Calculated properties

With GGA-PBE, we obtain for NaCl-type tin monosulfide (+2% (001) biaxial strain) a cell volume per atom of 25.8 A^3/atom. As measured, unstrained SnS (Fm-3m) has a volume of 24.39 Å³/atom (diffraction). Calculations on HfO2 (Pca21) with GGA-PBE yield an energy difference ΔE with respect to the fluorite structure of -61.69 meV per atom. With GGA-PBE, we obtain for titanium aluminide (P-6m2) a DOS within ~0.2 eV of EF of 1.278 states/eV per atom and an average vF of 2.890 10⁵ m/s. Calculations on Cu2SnGeO4 (P-3m1) with MACE-MPA-0 (machine-learned potential) yield a C44 of 19.90 GPa. With Tersoff (force field), we obtain for wurtzite SiGe (P63mc) a GH of 56.95 GPa, a Young's modulus (Voigt–Reuss–Hill average) of 140.0 GPa and an E − E(Pmm2) of 1.53 meV per atom. With LDA, we obtain for ordered Ga0.5Al0.5Sb (R3m) a cell volume per atom of 28.1 A^3/atom. Calculations on BaNbO2P (P4/mmm) with r²SCAN yield a C33 of 249.0 GPa, a C44 of 55.40 GPa, a ν_VRH of 0.261, an isotropic aggregate VP of 6.445 km/s, a polycrystalline transverse sound velocity of 3.667 km/s and a θD^el of 469.3 K. With GGA-PBEsol, we obtain for O5SnW (Amm2) a crystal density of 6.491 g cm⁻³, an average nearest-neighbor distance of 1.897 Å, a cell length a of 3.809 Å, a cell parameter along the b axis of 3.793 Å, a length of lattice vector c of 13.55 Å and a mean Sn-site bond distance (CN = 5) of 2.019 Å. With HSE06, we obtain for cubic SrTiO3 (Pm-3m) a calculated electronic band gap of 3.20 eV. In the lab, SrTiO3 (Pm-3m) shows a band gap of 3.1 eV (perovskite, indirect). Calculations on WMoN2 (P-3m1) with PET-OMat-S (machine-learned potential) yield a C44 of 278.8 GPa. With GGA-PBE, we obtain for C2MoSi (P-4m2) a DOS within ~0.2 eV of EF of 0.702 states/eV per atom and an average vF of 3.706 10⁵ m/s. With GGA-PBE, we obtain for AlInN4Sc2 (C2/m) (+2.4% strain along [100], no Poisson relaxation) an average nearest-neighbor distance of 2.190 Å, a shortest In nearest-neighbour distance of 2.275 Å and a maximum first-shell In–neighbour separation r_max of 2.329 Å. Calculations on wurtzite aluminum arsenide (P63mc) with PBE0 yield a calculated minimum direct band gap of 3.285 eV. As measured, AlAs (zincblende, F-43m) has a smallest direct gap of 3.14 eV (300 K, transmission). Calculations on ordered Sc0.5Ga0.5N (R-3m) with optB88-vdW yield a calculated minimum direct band gap of 2.607 eV. Calculations on MoNbS4 (P-6m2) (at the lattice parameters of MoReS4) with LDA yield a DOS within ~0.2 eV of EF of 0.412 states/eV per atom. With MACE-MPA-0 (machine-learned potential), we obtain for HfNb3Si4 (Pmmn) a cell volume per atom of 16.3 A^3/atom. Calculations on Co2NiRuSi8 (C2/m) (-2% (100) biaxial strain) with GGA-PBEsol yield a DOS within ~0.4 eV of EF of 0.349 states/eV per atom, an E_strained − E_unstrained of 9.946 meV per atom and an average in-plane stress (σxx + σyy)/2 (tensile > 0) of -5.964 GPa. Calculations on CdGeP2 (R3m) (+3% biaxial strain in the (0001) plane) with r2SCAN+D3(BJ) yield a DOS within ~0.2 eV of EF of 0.194 states/eV per atom and an average vF of 3.322 10⁵ m/s. With HSEsol, we obtain for Al2MnTe4 (I-42m) a calculated electronic band gap of 1.87 eV. With MACE-MPA-0 (machine-learned potential), we obtain for La2BiAlO6 (P4/mmm) a cell volume per atom of 14.0 A^3/atom. With GGA-PBE, we obtain for ordered Ta1.5Nb0.5O5 (P4mm) a cell volume per atom of 19.2 A^3/atom. Calculations on BST50 (Fm-3m) with GGA-PBE yield an E_form of -3.27 eV per atom. Calculations on Sn2SiGe3 (Imm2) (+1% biaxial strain in the (001) plane, other dimensions held) with LDA yield a DOS within ~0.2 eV of EF of 0.035 states/eV per atom, an E_strained − E_unstrained of 2.262 meV per atom and an average in-plane stress (σxx + σyy)/2 (tensile > 0) of 1.402 GPa. Calculations on ordered AlP0.5As0.5 (P3m1) (+3% (0001) biaxial strain) with GLLB-SC yield a calculated electronic band gap of 2.69 eV.